Computed values

Compound & Space group & System & Functional & Remark & Calculated bandgap [eV] & observed \\
\hline
tetragonal beryllium silver titanium selenide (BeAg2TiSe4) & I-4, #82 & - & CAM-B3LYP & - & 4.76 & - \\
orthorhombic iron monoaluminide & Imma, #74 & - & HSE06 & doubtful: it relaxed to a cell whose proportions differ from the given one's by over 8% & 0.00 & FeAl (Pm-3m): band gap = 0 eV (metallic, no gap) \\
trigonal GeSnS3Te & P3m1, #156 & biaxial ε_∥ = -1.5%, (0001) plane & HSE06+D3(BJ) & - & 0.00 & - \\
AcLaTl2SeS3 & Pm & - & SG4 & - & 1.84 & - \\
trigonal Sn3Ge4C & P3m1, #156 & at a pressure of 1.5 GPa & HSE06 & - & 0.00 & - \\
Cd2ZnSe3 & Cmc21 & - & DD-RSH-CAM & - & 2.28 & Cd2ZnSe3 (alloy, P63mc): band gap = 1.99 eV (295 K, photoluminescence) \\
triclinic strontium zirconium lead oxide (Sr4ZrPb3O12) & P-1, #2 & +1.6% biaxial strain in (010), no Poisson relaxation & optB88-vdW & - & 1.22 & - \\
rhombohedral indium gallium aluminum nitride (In2GaAl2N5) & R3m, #160 & +1% uniaxial strain parallel to [1-100] & DD-r²SCANH & - & 2.33 & - \\
monoclinic hafnium platinum germanide (HfPt2Ge3) & Pm, #6 & - & HSE03 & - & 0.00 & - \\
orthorhombic Sc-Rh-Co-Cd compound ScRhCoCd & Imm2, #44 & - & HSE12s & - & 0.00 & - \\
monoclinic FrAgCu2TeSe & Cm, #8 & (1,1) superlattice & HSE06 & - & 2.35 & - \\
tetragonal Ta-Mo compound TaMo4 & I4/m, #87 & +3.6% biaxial strain in (001), no Poisson relaxation & PBEsol & - & 0.00 & - \\
ZrPd2Au & I4/mmm & at 10 GPa & HISS+SOC & - & 0.00 & - \\
trigonal In2GaPAs2 & P3m1, #156 & - & PBEsol0 & - & 1.11 & - \\
monoclinic PbMgCd2Zn2Se6 & Cm, #8 & - & WC & - & 1.26 & - \\
tetragonal Rh-Pt-Zn compound RhPt2Zn & I-4m2, #119 & - & WC & - & 0.00 & - \\